Calculated properties

Task: estimate the r2SCAN result for cubic AlZnAgSc (F-43m) (+2% biaxial strain in the (001) plane) (remark: without LO-TO splitting).
Answer: top optical phonon 253 cm-1

Task: estimate the PET-MAD-S 1.6 (machine-learned potential) result for tetragonal LaSrS2F (P4/nmm) (remark: without LO-TO splitting).
Answer: top optical phonon 378 cm-1

Task: estimate the MACE-MPA-0 (machine-learned potential) result for monoclinic ordered PbS0.25Te0.75 (C2/m) (+0.75% uniaxial strain along [010]).
Answer: volume 33 Å³/atom

Task: estimate the PBEsol+DMFT result for tetragonal NiMgP (P4/nmm).
Answer: largest lasting moment of a d shell in the paramagnet 0.087 μB, largest instantaneous moment of a d shell 0.949 μB and mass enhancement of the quasiparticles 1.253

Task: estimate the WC result for monoclinic ScLaNa2SeS3 (Pm) (-1% biaxial strain in the (010) plane).
Answer: energy relative to the unstrained cell 1.375 meV/atom and mean in-plane stress, positive in tension -0.950 GPa

Q: What does r2SCAN give for ScSbSe (I4/mmm) (on the lattice of ScAsSe)?
A: The lowest optical phonon at the zone centre (negative if imaginary) is -44.19 cm⁻¹.

Q: What does r2SCAN give for monoclinic TiBaP2 (C2/m)?
A: The lattice constant a is 6.686 Å, the lattice constant b is 3.858 Å, the lattice constant c is 7.411 Å, the density is 4.501 g/cm³, the mean distance to the nearest neighbour is 2.723 Å and the mean distance from Ti to its 6 nearest neighbours is 2.579 Å.

Q: What does WC give for MgSc3Ru2 (P4/mmm) (remark: doubtful)?
A: The density of states within about 0.2 eV of the Fermi level is 0.657 states/eV per atom.

Task: estimate the PBEsol result for rhombohedral In4Au2Cu (R-3m).
Answer: volume 21 Å³/atom

Task: estimate the r2SCAN result for Na2HgSiS2Se2 (Fmm2).
Answer: lattice constant a 7.942 Å, lattice constant b 8.149 Å, lattice constant c 13.00 Å, density 3.922 g/cm³ and mean distance to the nearest neighbour 2.377 Å

Task: estimate the LDA result for tetragonal HgBe2MgTe4 (P-42m) (remark: doubtful).
Answer: mean electron mass 0.12 m_e

Q: What does r2SCAN give for tetragonal ZnAu3Ag2 (P4/mmm) (on the lattice of Ag2Pd3Zn) (remark: without LO-TO splitting)?
A: The top optical phonon is 209 cm-1.

Q: What does HSE06+D3(BJ) give for monoclinic Zr3SnS8 (C2/m)?
A: The energy of formation is -1.5 eV/atom.

Q: What does LDA give for trigonal TiSi2C3 (P3m1) (at 5 GPa)?
A: The calculated smallest direct gap is 1.183 eV.

Q: What does LDA give for hexagonal RhAuO2 (P63/mmc)?
A: The lowest optical phonon at the zone centre (negative if imaginary) is 43.13 cm⁻¹.

Task: estimate the PET-MAD-S 1.6 (machine-learned potential) result for orthorhombic MoWTiSi6 (Fmm2).
Answer: energy of formation -0.4 eV/atom

Q: What does r2SCAN give for tetragonal InAlAg4Sc6 (I4/mmm)?
A: The density is 5.751 g/cm³, the mean distance to the nearest neighbour is 2.948 Å, the lattice constant a is 4.844 Å, the lattice constant c is 20.75 Å and the mean distance from the Ag site to its 8 nearest neighbours is 2.956 Å.

Q: What does HSE12s give for MoVS2Se2 (P3m1)?
A: The largest spin moment on one atom is 1.199 μB.

Task: estimate the PET-OMAD-S (machine-learned potential) result for monoclinic NbInO4 (C2/m).
Answer: volume 14 Å³/atom
Experiment gives NbInO4 (P2/c) a volume of 11.96 Å³/atom (diffraction).

Task: estimate the HISS result for SiC (P3m1) (-1.5% uniaxial strain along [11-20]).
Answer: calculated smallest direct gap 4.407 eV, energy relative to the unstrained cell 3.869 meV/atom and uniaxial stress, positive in tension -8.241 GPa
Experiment gives unstrained SiC (cubic, F-43m) a smallest direct gap of 6.0 eV (300 K).

Q: What does PBEsol give for tetragonal ordered Sr1.5Ca0.5Mg (P4/mmm)?
A: The lowest optical phonon at the zone centre (negative if imaginary) is 57.82 cm⁻¹, the resistivity from phonons at 300 K (in the basal plane) is 29.49 μΩ cm, the resistivity from phonons at 300 K (along c) is 42.55 μΩ cm, the electron-phonon coupling constant λ is 0.244 and the electrons' mean free path at 300 K is 7.312 nm.

Task: estimate the RPA@r²SCAN result for HfNbC2 (R3m).
Answer: energy of formation -0.6 eV/atom

Task: estimate the mBJ result for cubic InAuScLi (F-43m).
Answer: mean electron mass 0.71 m_e

Task: estimate the AM05 result for orthorhombic PtCoRuV (Pmmm) (remark: doubtful: it includes the strain energy of another functional's geometry).
Answer: energy of mixing from VRuPt2 and VRuCo2 in the P4/mmm structure -34.85 meV/atom